Computed values

Formula & Space group & Case & Theory & Volume per atom [Å3/atom] & observed \\
\hline
copper tantalum nitride (CuTaN$_2$) & P4/mmm & - & r²SCAN & 10.0 & CuTaN2 (R-3m): volume 12.38 Å³/atom (293 K, diffraction) \\
TaNiGa & F$\bar{4}$3m & - & TPSS & 15.4 & - \\
AgAuSn$_4$ & P4/mmm & - & r2SCAN+SOC & 25.4 & - \\
InGaNSb & Pmn2$_1$ & - & HISS & 20.7 & - \\
Sc$_3$MoRu$_2$ & P4/mmm & - & rMS-RPBEl & 17.3 & - \\
YPd$_2$Al & P6$_3$/mmc & - & HSE03 & 18.8 & - \\
KTlSe$_2$ & I4/mcm & - & r²SCAN & 29.6 & - \\
MgTlF$_3$ fluoroperovskite & - & at 4 GPa & r2SCAN+SOC & 13.0 & - \\